Computed values

When a (1 0 0)-oriented tetragonal Al₂IrTi surface in I4̄m2 (film 9.7 angstroms in thickness) is calculated with r2SCAN+SOC, the DOS near EF (about ±0.2 eV) is 0.578 states/eV per atom. When a neutral Sn vacancy (V_Sn) (site 5 of 6) in orthorhombic Si₇GeSn₆ in Imm2 (pure-element reservoirs, 28-atom supercell) is calculated with optB88-vdW (remark: doubtful: it includes the strain energy of another functional's geometry), the formation enthalpy is 0.6 eV. We ran hybrid DFT (HSE06) on the (001) surface of Sc2GaSn3 in I41/amd (15.1 Å film) (remark: doubtful: it includes the strain energy of another functional's geometry) and found that its surface energy γ is 0.9 J m-2. We ran PBEsol+D3(BJ) on a 2D sheet of trigonal AlGeTe₃ in P3̄1m (thickness of 2 layers) and found that its E_vac − E_VBM is 5.2 eV. When neutral H at an interstitial site (Hᵢ) in cubic Bi₂Rh₃S₂ in I2₁3 (pure-element reservoirs, 28-atom supercell) is calculated with BEEF-vdW (remark: doubtful: it includes the strain energy of another functional's geometry), the formation enthalpy is 0.8 eV. We ran hybrid DFT (HSE06) on a neutral In vacancy (V_In) (site 2 of 3) in monoclinic AlIn₅P₆ in C2 (supercell size: 36 atoms) and found that its computed largest energy gap near the Fermi level is 1.552 eV and its computed energy gap between occupied and unoccupied states is 0.000 eV. We ran DFT (PBEsol) on monoclinic Zr₈Ti₃HfN₄ in C2/m and found that its formation enthalpy is -1.0 eV/atom. When a (0 0 1)-oriented orthorhombic NiRu₆Ta₅ surface in Immm (film 12.8 angstroms in thickness) is calculated with hybrid DFT (HSE06), the computed bandgap is 0.0 eV. When the (010) surface of Ca3Zn4 in Immm (6.6 Å film) is calculated with MACE-MPA-0 (machine-learned potential), the surface energy γ is 0.7 J m-2. When CoIn in P6/mmm is calculated with r2SCAN+rVV10, the DOS near EF (about ±0.2 eV) is 0.521 states/eV per atom, the DOS spin polarization near EF is -55.70 % and the maximum local spin moment is 1.726 μ_B. We ran optB88-vdW on a Ge-on-Al substitution (Ge_Al) (7-fold site) in rhombohedral Al₇Ag₂Mg₃ in R3̄m (site fraction 1/28) (remark: doubtful) and found that its DOS near EF (about ±0.4 eV) is 0.339 states/eV per atom. When a (112̄0)-oriented trigonal SnCuPdCo surface in P3m1 (film 7.8 angstroms in thickness) is calculated with hybrid DFT (HSE06), the total magnetic moment per atom is 0.5 Bohr magnetons per atom. We ran DFT (PBEsol) on tetragonal Sn₂GaZr₅ in I4/mcm and found that its formation enthalpy is -0.6 eV/atom. We ran TASK on a thin (001)-oriented layer of SnGaMn (with a thickness of about 12 Å) (remark: doubtful) and found that its work function Φ is 4.6 eV. When tetragonal Ca₂SrPSb in P4mm is calculated with DFT (r2SCAN), the C44 is 12.20 GPa, the isotropic Poisson ratio (VRH) is 0.262, the speed of sound (longitudinal, polycrystalline) is 4.121 km s⁻¹, the vt (polycrystal) is 2.340 km s⁻¹ and the Debye temperature from elastic wave velocities is 236.6 K. We ran PBEsol+D3(BJ) on a neutral I interstitial (Iᵢ) in tetragonal ordered Cs₀.₅Li₀.₅I in P4/nmm (pure-element reservoirs, 64-atom supercell) (remark: doubtful: it includes the strain energy of another functional's geometry) and found that its formation enthalpy is 0.3 eV. We ran LAK on MoSi2-type AlCr₂ and found that its DOS near EF (about ±0.4 eV) is 0.684 states/eV per atom. When a neutral As vacancy (V_As) (site 3 of 3) in tetragonal AuNi₃La₂As₄ in P4̄m2 (supercell size: 40 atoms) is calculated with DFT (r2SCAN), the DOS near EF (about ±0.4 eV) is 0.456 states/eV per atom. Measurements on WSSe (alloy, P63/mmc) find an optical gap of 1.77 eV (1 layer, micro-photoluminescence peak). We ran DFT (r2SCAN) on orthorhombic WSSe in Pmma and found that its computed direct band gap is 1.487 eV. When the (11-20) surface of ZrCuGa in P-6m2 (10.4 Å film) is calculated with r2SCAN+D3(BJ)-ATM, the DOS near EF (about ±0.2 eV) is 0.609 states/eV per atom. We ran BEEF-vdW on CaMgSn6 in P4/mmm and found that its DOS near EF (about ±0.4 eV) is 0.467 states/eV per atom. When a Bi-on-Sn substitution (Bi_Sn) in tetragonal SnTa₃ in P4/mmm (site fraction 1/8) is calculated with DFT (r2SCAN), the DOS near EF (about ±0.4 eV) is 0.659 states/eV per atom. We ran hybrid DFT (HSE06) on Pd substituting for Mo in scheelite-type SrMoO4 in I41/a (1 in 4) and found that its computed largest energy gap near the Fermi level is 2.449 eV and its computed energy gap between occupied and unoccupied states is 2.449 eV. When orthorhombic ScYSb₂ in Pmmn is calculated with PET-MAD-S 1.6 (machine-learned potential), the formation enthalpy is -1.3 eV/atom. When a (1 1 0)-oriented tetragonal ZnCo₃ surface in P4/mmm (film 8.9 angstroms in thickness) is calculated with DFT (PBEsol), the work function Φ is 4.8 eV. We ran DFT (PBEsol) on Sc4FeTe in C2/c and found that its lowest optical phonon frequency at Γ (imaginary shown as negative) is 58.50 cm^-1. When a Br-on-S substitution (Br_S) in stannite HgCu₂GeS₄ (site fraction 1/16) is calculated with DFT (PBEsol), the substitution energy is 0.8 eV. We ran DFT (PBEsol) on the (11-20) surface of LaPdAuAg in R3m (11.5 Å film) and found that its DOS near EF (about ±0.2 eV) is 0.467 states/eV per atom. When Cu2O (Pn-3m) is measured, the ionisation energy is 5.4 eV. When the (100) surface of Cu2O in Cmcm (5.5 Å film) is calculated with vdW-DF3-opt2, the E_vac − E_VBM is 5.0 eV. We ran DFT (PBEsol) on MgAgCl3 in P21/m and found that its lowest optical phonon frequency at Γ (imaginary shown as negative) is 16.51 cm^-1. We ran PBEsol+SOC on a (1 0 0)-oriented tetragonal TiLaGe surface in P4/nmm (film 4.1 angstroms in thickness) and found that its work function Φ is 2.9 eV. We ran r2SCAN+rVV10 on a neutral C interstitial (Cᵢ) in trigonal Nb₂CSe₂ in P3̄m1 (supercell size: 35 atoms) and found that its DOS near EF (about ±0.4 eV) is 0.261 states/eV per atom.